Within HSE06, CaAlIn in I4/mmm (remark: doubtful: it includes the strain energy of another functional's geometry) is found to have a formation energy of -0.28 eV per atom. Within r2SCAN+SOC, Na₂InI₃ in Immm is found to have a volume of 37.1 Å³ per atom. Within r2SCAN, Sc₂InN₃ in Immm (+0.8% biaxial strain parallel to (010)) (remark: without LO-TO splitting) is found to have a highest zone-center phonon of 542 cm⁻¹. Within PBEsol, dicalcium cuprate (Ca₂CuO₃) in Immm (+2% biaxial strain parallel to (100)) (remark: without LO-TO splitting) is found to have a highest zone-center phonon of 584 cm⁻¹. As measured, unstrained Ca2CuO3 (Immm) has a highest zone-centre phonon of 670 cm⁻¹ (powder, FTIR transmission). Within HSE06, PbSi₂Ge₃ in P3m1 (remark: without LO-TO splitting) is found to have a highest zone-center phonon of 394 cm⁻¹. Within MS0, HfZr₂C₃ in P3m1 is found to have a computed band gap of 0.68 eV. Within PET-OMat-S (machine-learned potential), CoNi₂Ga in P4/mmm is found to have a shear modulus (Hill average) of 70.14 GPa, a Young's modulus (Hill average) of 185.6 GPa, an elastic constant C11 of 212.6 GPa, an elastic constant C12 of 158.6 GPa, an elastic constant C13 of 143.5 GPa and an elastic constant C33 of 260.1 GPa. BaPd₅ in P6/mmm was studied in PET-OMAD-S (machine-learned potential), where its volume equals 18.8 Å³ per atom. Within r2SCAN, ScAlB4 in P6/mmm (2 + 2 superlattice) is found to have a formation energy of -0.49 eV per atom. Cd₂MgSeTe₂ in P3m1 was studied in r2SCAN, where its formation energy equals -0.80 eV per atom. Rb₂KIrBr₆ in Fm3̄m was studied in MS-PBEl, where its formation energy equals -1.16 eV per atom. Within PBEsol, GaAl₂B₂N₅ in R3m is found to have a lattice constant a of 2.917 Å, a lattice constant c of 35.88 Å, a density of 4.056 g/cm³, a mean distance to the nearest neighbour of 1.693 Å, a shortest distance from N to its first shell of neighbours of 1.503 Å and a longest distance from N to its first shell of neighbours of 1.930 Å. rock-salt GaTe in Fm-3m (+2.25% biaxial strain in the (001) plane) was studied in optB88-vdW, where its volume equals 26.9 Å³ per atom. Experiment gives unstrained GaTe (C2/m) a volume of 29.94 Å³/atom (diffraction). Within r2SCAN, cubic indium phosphide in F4̄3m is found to have a volume of 25.7 Å³ per atom. As measured, it has a volume of 25.03 Å³/atom (diffraction). ZnAlAsTe in R3m was studied in r2SCAN, where its hole mass (harmonic mean over directions) equals 0.252 m_e. Within r2SCAN, Al₄AsSb₃ in P3m1 (remark: without LO-TO splitting) is found to have a highest zone-center phonon of 359 cm⁻¹. Within optB88-vdW, Li₅Cu in P4/mmm (remark: doubtful: it relaxed to a cell whose proportions differ from the given one's by over 8%) is found to have a volume of 17.5 Å³ per atom. Ca₂AgMg in Amm2 was studied in HSE06, where its bulk modulus equals 26 GPa. Within vdW-DF2, BaV₂PdO₈ in P3̄ is found to have a hole mass (harmonic mean over directions) of 2.586 m_e, a shear modulus (Hill average) of 28.68 GPa, a Young's modulus (Hill average) of 69.80 GPa, an elastic constant C11 of 69.83 GPa and an elastic constant C12 of 15.48 GPa. Within r2SCAN, CdPtSn₂O₆ in Cmmm (uniaxial strain ε = +1.5% along [001]) is found to have a density of states within about 0.2 eV of the Fermi level of 0.062 states/eV per atom, an energy relative to the unstrained cell of 2.072 meV/atom and a uniaxial stress, positive in tension of 3.509 GPa. Zn₃S₂Te in I4̄m2 was studied in r2SCANh, where its computed band gap equals 2.19 eV. HfZrCu in P4/nmm was studied in PBEsol, where its density of states within about 0.2 eV of the Fermi level equals 0.599 states/eV per atom, its shear modulus (Hill average) equals 53.49 GPa, its Young's modulus (Hill average) equals 140.4 GPa, its elastic constant C11 equals 200.2 GPa, its elastic constant C12 equals 72.49 GPa and its elastic constant C13 equals 102.3 GPa. Within mBEEF, BaCu₂Se₂ in I4₁/amd is found to have a volume of 29.0 Å³ per atom. Experiment gives BaCu2Se2 (Pnma) a volume of 21.75 Å³/atom (diffraction). Within PBEsol, Hf₂TiN₂ in R3m is found to have a formation energy of -1.43 eV per atom. Within PBEsol, ZnAl₂SeTe₃ in P1 (uniaxial strain ε = -0.75% along [001]) is found to have a computed band gap of 1.56 eV. Within rVV10, InFBrI in R3m is found to have a lowest optical phonon at the zone centre (negative if imaginary) of 45.41 cm⁻¹. Within HSE06, KRbMg₃GeP₄ in P2 is found to have a computed band gap of 1.63 eV. Sc₂GaN₃ in C2/c was studied in PBEsol, where its lowest optical phonon at the zone centre (negative if imaginary) equals 98.40 cm⁻¹. Within CHGNet 0.3.0 (machine-learned potential), NiCuSb₂ in P3̄m1 (+2% biaxial strain parallel to (112̄0)) is found to have a lowest optical phonon at the zone centre (negative if imaginary) of 56.75 cm⁻¹. BaLaS₂F in P4/nmm (-0.5% biaxial strain parallel to (100)) was studied in r2SCAN, where its lowest optical phonon at the zone centre (negative if imaginary) equals 14.09 cm⁻¹. Ca₂PdNiZn in Imm2 (under 5 GPa) was studied in r2SCAN (remark: without LO-TO splitting), where its highest zone-center phonon equals 237 cm⁻¹. Within HSE06, GaAl₃BAs₅ in R3m (-1.5% biaxial strain parallel to (0001)) is found to have a computed smallest direct gap of 0.996 eV, an energy relative to the unstrained cell of 5.361 meV/atom and a mean in-plane stress, positive in tension of -2.774 GPa.